Simulation summary

Task: estimate the DFT-PBEsol result for Cr3Ni (#223) (+0.5% isotropic strain within the (001) plane).
Answer: electronic DOS in a window of about ±0.2 eV centered on the Fermi energy 1.458 states/eV per atom, elastic strain energy 0.906 meV atom⁻¹ and avg. in-plane stress (+ = tension) 2.770 GPa

Task: estimate the DFT-PBEsol result for InGa4PSb4 (I-4).
Answer: elastic Debye temperature θD 262.1 K

Task: estimate the DFT-r2SCAN result for Zr4MnPdP2 (#6).
Answer: cell length a 5.389 Å, unit-cell parameter b 3.728 Å, lattice constant c 7.632 Å, mass density 6.801 g cm⁻³, average distance from each atom to its closest neighbor 2.582 Å and lattice parameter β (conventional cell) 110.5 deg

Task: estimate the HISS+SOC result for Au4Ge (I4/m) (on the lattice of Au4Sn).
Answer: electronic DOS in a window of about ±0.2 eV centered on the Fermi energy 0.290 states/eV per atom

Task: estimate the DFT-HSE06 result for MgHg2S3 (#8) (atomic ordering with Cm symmetry).
Answer: heat of formation -0.65 eV/atom

Task: estimate the DFT-HSE06 result for NbRu5PtAl5 (#119).
Answer: electronic DOS in a window of about ±0.4 eV centered on the Fermi energy 0.252 states/eV per atom, Voigt–Reuss–Hill shear modulus 131.7 GPa, Young's modulus (Voigt–Reuss–Hill average) 332.9 GPa, stiffness matrix element C11 409.2 GPa, stiffness matrix element C12 151.5 GPa and stiffness matrix element C13 141.5 GPa

Task: estimate the DFT-r2SCAN result for Na2ScSbSe2S2 (#10).
Answer: calculated smallest direct gap 1.688 eV

Task: estimate the DFT-HSE06 result for CaAg6Ge2 (P4/mmm).
Answer: atomic volume 19.5 Å^3/atom

Q: What does r2SCAN+SOC give for CuCoSe2 (P-4m2) (on the lattice of MnCoSe2)?
A: The magnetic moment is 0.73 μB/atom.

Task: estimate the PET-OMat-S (machine-learned potential) result for chalcopyrite CdSnAs2 ((001)-plane biaxial strain: +3%, cell clamped out of plane).
Answer: elastic strain energy 15.16 meV atom⁻¹ and avg. in-plane stress (+ = tension) 2.607 GPa

Q: What does DFT (LDA) give for Ba5SrLa2Sn8 (#139)?
A: The electronic DOS in a window of about ±0.4 eV centered on the Fermi energy is 0.727 states/eV per atom.

Task: estimate the SOGGA result for ZrRh2Ga (#225).
Answer: atomic volume 15.2 Å^3/atom

Task: estimate the ωB97X result for Ca3Y3As2PS3 (#8).
Answer: calculated band gap 5.29 eV

Task: estimate the PET-OMAD-S (machine-learned potential) result for Ag12In3Bi (#229).
Answer: polycrystalline P-wave velocity 3.359 km s⁻¹, polycrystalline transverse sound velocity 1.388 km s⁻¹ and elastic Debye temperature θD 177.7 K

Task: estimate the rev-vdW-DF2 result for ZrPt2Se6 (#12).
Answer: atomic volume 22.5 Å^3/atom

Task: estimate the DFT-HSE06 result for In4Al3Sb7 (#160) (R3m ordering, 29% unlike pairs).
Answer: heat of formation -0.23 eV/atom

Task: estimate the HLE16 result for HgB2GeO6 (#148).
Answer: calculated smallest direct gap 3.415 eV

Task: estimate the DFT-PBEsol result for Zn3CuS4 (#215).
Answer: bulk modulus 81 GPa

Q: What does DFT (LDA) give for TiNb4Mo5 (#123)?
A: The atomic volume is 15.9 Å^3/atom.

Task: estimate the DFT-HSE06 result for Y8AsP3Sb4 (#139).
Answer: atomic volume 26.5 Å^3/atom

Q: What does DFT-PBEsol give for TiMnIrPd (#131)?
A: The stiffness matrix element C13 is 163.9 GPa, the stiffness matrix element C33 is 339.5 GPa, the stiffness matrix element C44 is 125.1 GPa, the largest atomic spin magnetic moment is 2.913 μ_B, the Voigt-Reuss-Hill Poisson ratio ν_VRH is 0.275 and the polycrystalline P-wave velocity is 5.057 km s⁻¹.

Task: estimate the r2SCAN+D4 result for ordered As2Te1.5S1.5 (#8) ((001)-plane biaxial strain: +2.4%, cell clamped out of plane).
Answer: direction-averaged hole mass mh (harmonic mean) 0.873 m_0

Q: What does LAK give for Cs2LiAlH6 (#225)?
A: The direction-averaged hole mass mh (harmonic mean) is 0.942 m_0 and the median optical transition energy is 7.589 eV.

Task: estimate the DFT-PBEsol result for CsLuS2 (#166).
Answer: cell length a 3.951 Å, lattice constant c 23.72 Å, mass density 5.779 g cm⁻³ and average distance from each atom to its closest neighbor 2.870 Å
Measurements on it find a = 3.98, c = 23.91 Å.